First-principles data

ZrSe2 [R-3m] | HSE06+D3(BJ) | average volume per atom: 24.1 Å³/atom
Y3Sc5N8 [R-3m] | r2SCAN0 | average volume per atom: 12.5 Å³/atom
bcc K | optPBE-vdW | average volume per atom: 71.0 Å³/atom; vs experiment: volume = 72.23 Å³/atom (78 K, diffraction)
AlGe2Sb [I-42d], (001) biaxial strain, ε = +1.6% | DFT-PBEsol | average volume per atom: 26.7 Å³/atom
HgTe [F-43m], (110) biaxial strain, ε = +1% | r2SCAN+D3(BJ)+SOC | average volume per atom: 34.8 Å³/atom; vs experiment: unstrained HgTe (F-43m): volume = 34.01 Å³/atom (diffraction)
HfNi2Ge2 [I4/mmm] | MACE-MPA-0 (machine-learned potential) | average volume per atom: 14.7 Å³/atom
AuCuK2O4 [Amm2] | DFT-r2SCAN | average volume per atom: 18.3 Å³/atom
BeHgMgS3 [Imm2], (001) biaxial strain, ε = -4.5% | PET-OMAD-S (machine-learned potential) | average volume per atom: 19.3 Å³/atom
Pd2Ta [Immm], (100) biaxial strain, ε = -2.25% | DFT-r2SCAN | average volume per atom: 15.4 Å³/atom; vs experiment: unstrained Pd2Ta (Immm): volume = 15.36 Å³/atom (diffraction)
InAgAu4 [C2/m] | rev-vdW-DF2 | average volume per atom: 18.1 Å³/atom
AlNb2W3 [P4/mmm] | SCAN+rVV10 | average volume per atom: 16.1 Å³/atom
Cd4HgTe5 [R3m] | Stillinger-Weber (force field) | average volume per atom: 33.9 Å³/atom
TaRhCoZn [I-4m2], at 5 GPa | r2SCAN-L | average volume per atom: 13.5 Å³/atom
Sn3Ge5 [Cm], (001) biaxial strain, ε = +2% | MACE-MPA-0 (machine-learned potential) | average volume per atom: 28.2 Å³/atom
V2BiYO8 [I-4m2] | AM05 | average volume per atom: 14.0 Å³/atom
D019 Fe3Sn [P63/mmc] | SevenNet-0 (machine-learned potential) | average volume per atom: 13.9 Å³/atom; vs experiment: volume = 13.98 Å³/atom (diffraction)
InAuLi2 [F-43m] | PET-OMAD-S (machine-learned potential) | average volume per atom: 16.7 Å³/atom; vs experiment: volume = 16.90 Å³/atom (diffraction)
Sr2SeTe [R-3m] | PET-OMAD-S (machine-learned potential) | average volume per atom: 32.8 Å³/atom
Sn2NiRuNb2 [I-42d] | r2SCAN+rVV10 | average volume per atom: 18.6 Å³/atom
RuIr3 [Pmmm] | vdW-DF-cx | average volume per atom: 14.0 Å³/atom
Al2AgCo2 [Cm] | DFT-HSE06 (remark: doubtful) | average volume per atom: 14.3 Å³/atom
KRbLiVTe4 [I-4] | PET-MAD-S 1.6+D3(BJ) (machine-learned potential) | average volume per atom: 36.0 Å³/atom
Ir4LaSr [F-43m] | HISS | average volume per atom: 18.7 Å³/atom
ZnGeP2 [P-4m2] | DFT-PBEsol | average volume per atom: 19.6 Å³/atom; vs experiment: ZnGeP2 (I-42d): volume = 20.05 Å³/atom (diffraction)
AuSr2 [Pnnm], (010) biaxial strain, ε = +2.4% | DFT-r2SCAN | average volume per atom: 42.5 Å³/atom
BeHg3S2Te2 [R3m] | DFT-r2SCAN | average volume per atom: 27.3 Å³/atom
Al3InP3As [Pmm2] | DFT (LDA) | average volume per atom: 21.7 Å³/atom
Sn3GeO8 [P-4m2], (110) biaxial strain, ε = +1% | rigid-ion Morse (force field) | average volume per atom: 12.6 Å³/atom
Cu5Au [P4/mmm] | DFT-r2SCAN | average volume per atom: 12.5 Å³/atom
MoNbV2Si4 [Pmm2] | TPSS | average volume per atom: 14.1 Å³/atom
K2Zn2AsSb [P-6m2] | DFT (LDA) | average volume per atom: 26.7 Å³/atom
In2Ti6P [P-62m] | MS-PBEl | average volume per atom: 17.7 Å³/atom